Calculated properties

ZnBi (Pbca, no. 61), (001) slab, 8.5 Å thick; PBE; ionization energy 4.11 eV
AlSb (F-43m), (110) surface, 19.5 Å film; HSE06; ionization energy 5.27 eV; vs lab value: ionisation energy 5.22 eV ((110) face)
Al₂NP (P3m1, no. 156), (112̄0) slab, 7.0 Å thick; HSE06; ionization energy 5.81 eV
ScInN2 (R-3m), (10-10) surface, 3.7 Å film; PBEsol; ionization energy 4.44 eV
Ga₂Al₂P₃Cl₃, (100)-oriented film, approximately 10 Å thick, indexed in the ordered unit cell, with N on the outermost P sites; PBEsol; ionization energy 6.50 eV
magnesium oxide, (001) slab, 17.0 Å thick; PBE; ionization energy 5.23 eV; vs lab value: MgO (Fm-3m): ionisation energy 9.1 eV (UPS)
ordered Cd₀.₅Zn₀.₅Se (Cm, no. 8), (010) slab, 10.3 Å thick; PBEsol; ionization energy 5.72 eV
chalcopyrite cadmium germanium arsenide, (110) slab, 8.4 Å thick; r²SCAN; ionization energy 5.18 eV
CsCl-type rubidium bromide, (110) slab, 17.3 Å thick; PBE; ionization energy 4.99 eV
MgCaO₂ (R3̄m, no. 166), (101̄0) slab, 4.6 Å thick; PBEsol; ionization energy 3.58 eV
Mg₄H₂O₅ (P3̄m1, no. 164), two-dimensional crystal, number of layers: 1; LDA; ionization energy 3.86 eV
Li2HCl (R-3m), (10-10) surface, 3.8 Å film; PBEsol; ionization energy 5.53 eV
BiSbSeTe₂, two-dimensional crystal; LAK; ionization energy 5.05 eV
Ti₃SSe₅, two-dimensional crystal; HSEsol; ionization energy 6.87 eV
ecandrewsite (zinc metatitanate), (0001) slab, 4.6 Å thick; PW91; ionization energy 6.05 eV
HfGeO4 (Cmmm), (100) surface, 16.5 Å film; BLYP; ionization energy 7.63 eV